Calculated properties

Ba3Lu2Se6 (space group I4/mmm, no. 139); vdW-DF-C09; volume per atom: 32.1 Å3/atom
CuAlSTe (space group I212121); PET-OMat-S (machine-learned potential); volume per atom: 23.0 Å3/atom
LaCoSiP (space group P4/nmm, no. 129); DFT-r2SCAN; volume per atom: 19.0 Å3/atom
HfRhIn5 (space group P4/mmm), at 1 GPa; DFT-PBEsol; volume per atom: 20.9 Å3/atom
CaMgAu4 (space group F-43m, no. 216); DFT-PBEsol; volume per atom: 19.7 Å3/atom
SrMnSn (space group P4/nmm, no. 129); GAM; volume per atom: 29.7 Å3/atom; vs measured: volume = 28.01 Å³/atom (diffraction)
ZnIn4P4Se (space group R3m), +0.8% biaxial strain in the (0001) plane; DFT-HSE06; volume per atom: 25.5 Å3/atom
YFe2Ge2 (space group I4/mmm, no. 139), +1.5% equibiaxial strain in (001); DFT-PBEsol; volume per atom: 15.6 Å3/atom
Sc2FeAl4Si2 (space group I4/mmm); revTPSS; volume per atom: 16.4 Å3/atom
BaCo3Ni2 (space group P6/mmm, no. 191); PET-OMat-S (machine-learned potential); volume per atom: 15.5 Å3/atom
Sc3Rh2Pt (space group P4/mmm, no. 123), -2% equibiaxial strain in (001); DFT-PBEsol (remark: doubtful: the k-mesh, or the interpolation on it, may be too coarse); volume per atom: 16.3 Å3/atom
TiNb2 (space group P6_3/mmc, no. 194); PET-OMat-S (machine-learned potential); volume per atom: 18.9 Å3/atom
RuVCoGa (space group F-43m, no. 216); DFT-HSE06; volume per atom: 12.8 Å3/atom
Ru2B3 (space group P6_3/mmc, no. 194); DFT-PBEsol; volume per atom: 9.2 Å3/atom; vs measured: volume = 9.36 Å³/atom (diffraction)
Mg5SSeTe3 (space group R3m, no. 160), -1.2% uniaxial strain parallel to [1-100]; DFT-HSE06; volume per atom: 29.6 Å3/atom
Sb4GaN4As (space group I-4m2, no. 119); PET-MAD-S 1.6 (machine-learned potential); volume per atom: 18.5 Å3/atom
C26H16O2 (space group P2_1/c, no. 14), external pressure of 1.5 GPa; rVV10; volume per atom: 8.8 Å3/atom; vs measured: C26H16O2 (P21/c) at ambient pressure: volume = 10.26 Å³/atom (296 K, diffraction)
Zr2MnZn (space group P4/mmm), at 7.5 GPa; DFT-PBEsol; volume per atom: 15.8 Å3/atom
Mg2Hg2S3Te (space group Pmmm, no. 47); PET-OMat-S (machine-learned potential); volume per atom: 22.2 Å3/atom
Cs2Rb2KCuSb2 (space group R-3m), +1% biaxial strain in the (10-10) plane; DFT-PBEsol; volume per atom: 40.1 Å3/atom
alpha-quartz germanium dioxide (space group P3_121, no. 152); DFT-HSE06; volume per atom: 14.0 Å3/atom; vs measured: volume = 13.54 Å³/atom (298 K, diffraction)
Pt2In (space group P6_3/mmc, no. 194); PET-OMat-S (machine-learned potential); volume per atom: 17.3 Å3/atom
Ba2HfSTe2Se (space group Immm, no. 71); DFT-HSE06; volume per atom: 32.3 Å3/atom
In6BP2Sb5 (space group R3m, no. 160); PET-MAD-S 1.6 (machine-learned potential); volume per atom: 30.3 Å3/atom
Pt5PdS12 (space group C2/m, no. 12), +0.8% uniaxial strain parallel to [100]; rev-vdW-DF2; volume per atom: 19.2 Å3/atom
silicon monoselenide (space group F-43m, no. 216); DFT (LDA); volume per atom: 26.6 Å3/atom
MnB2GeO6 (space group R-3, no. 148), AFM, alternating (10-10) planes; DFT-r2SCAN; volume per atom: 9.2 Å3/atom
CaCoNiSi2 (space group P42/mmc); MACE-MPA-0 (machine-learned potential); volume per atom: 15.2 Å3/atom
FeCo2Ni (space group I-4m2, no. 119); DFT-PBEsol; volume per atom: 10.6 Å3/atom
scandium oxide (space group Pbcn, no. 60); DFT-PBEsol; volume per atom: 11.1 Å3/atom; vs measured: Sc2O3 (Ia-3): volume = 11.96 Å³/atom (diffraction)
FeCo3Pt (space group P21/m), at 4 GPa; PET-OMat-S (machine-learned potential); volume per atom: 11.9 Å3/atom
NdNi4Sn2 (space group I4/mcm, no. 140); DFT-PBE; volume per atom: 16.8 Å3/atom